| compound | symmetry | functional | mean atomic volume [Å³ per atom] | measured |
|---|---|---|---|---|
| Cs2Pt | P63/mmc | PBE | 40.3 | - |
| BC8N | R3m, #160 | r2SCANh | 5.7 | - |
| LaInS3 | Pnma, #62 | r2SCANh | 22.1 | - |
| Sc3ZrSi4 | Pmm2, #25 | r2SCAN | 17.9 | - |
| LuAgCd | P-62m, #189 | r2SCAN | 21.8 | - |
| LuSeF | P4/nmm | r2SCAN | 16.9 | - |
| K2AuAsS4 | P21/m | r2SCAN+rVV10 | 26.2 | - |
| Y3Pt2HgIn3 | P-62m, #189 | r2SCAN | 22.5 | - |
| MnZrO3 | R-3 | r2SCAN | 12.2 | - |
| KAuSe2 | P4/mbm, #127 | r2SCAN+rVV10 | 26.9 | volume = 27.16 Å³/atom (diffraction) |
| EuIr4Al | Cmmm, #65 | r2SCAN | 17.3 | - |
| Li3MgBi2 | I-42d, #122 | r2SCAN | 24.2 | - |
| Rb2NiCl6 | P-3m1, #164 | r2SCAN+rVV10 | 25.3 | - |
| Cs2AgFeBr6 | R-3m, #166 | r2SCAN+rVV10 | 31.5 | - |
| HfSbNS | P2_1/m, #11 | PBE | 20.7 | - |
| Ca2MnCuSi2 | P-4m2, #115 | r2SCAN | 20.0 | - |
| Ac4Te5S | P21/m | r2SCAN+rVV10 | 36.2 | - |
| LuPaRh2 | Amm2, #38 | r2SCAN | 20.1 | - |
| BiBO2F2 | P2_1, #4 | HSE06 | 12.5 | - |
| arsenopyrite-type FeAsTe | - | r2SCAN | 17.9 | - |
| CoSbS | P3m1, #156 | r2SCAN | 20.2 | CoSbS (Pmn21): volume = 17.15 Å³/atom (diffraction) |
| Ti3Rh | P4/mmm, #123 | PBE | 15.9 | - |
| Li3Cu2SbO6 | C2/m, #12 | r2SCAN | 9.7 | - |
| Cs2In3Br9 | P-3m1, #164 | r2SCAN+rVV10 | 33.2 | - |